[PBEsol] InP, (001)-plane biaxial strain: +2.4%: average volume per atom = 25.9 Å³/atom [experiment: unstrained InP (F-43m): volume 25.27 Å³/atom (diffraction)]
[PBE] YGaAl4N6 (Cm): effective mass of electrons = 0.27 m_e